Computed values

Task: estimate the PET-OMat-S (machine-learned potential) result for ScNbSi₄ in I4/mmm.
Answer: lowest optical-branch frequency at the BZ center (negative for an imaginary mode) 82.54 cm⁻¹

Q: What does PBE give for InGa₃As₄ in Cm ((100)-plane biaxial strain: -0.8%)?
A: The cell volume per atom is 25.0 A^3/atom.

In the lab, YAlO3 (P63/mmc) shows a volume of 12.34 Å³/atom (diffraction).
Q: What does MACE-MPA-0 (machine-learned potential) give for cubic perovskite YAlO₃?
A: The cell volume per atom is 10.2 A^3/atom.

Task: estimate the PBE+U result for NaSbCrO4 in P4322.
Answer: magnetic moment per atom 0.00 μB per atom

Task: estimate the r2SCAN result for HfZrTi₂O₈ in Pmmm ((001)-plane biaxial strain: -1%).
Answer: computed minimum direct band gap 2.330 eV

In experiments on unstrained Pd (Fm-3m), the volume is 14.71 Å³/atom (diffraction).
Task: estimate the r2SCAN result for fcc Pd ((110)-plane biaxial strain: -3%).
Answer: cell volume per atom 14.7 A^3/atom

In experiments on NaF (Fm-3m), the melting point is 1261 K (NaCl type).
Task: estimate the r2SCAN result for B1 NaF.
Answer: temperature of fusion (T_fus) 1303 K

Task: estimate the PBEsol result for TaNbN₂ in Pmm2 (+3% shear, axes [100] and [001]).
Answer: N(E) within ~0.2 eV of E_F 0.070 states/eV per atom, strain energy 7.376 meV atom⁻¹ and tangential stress 7.391 GPa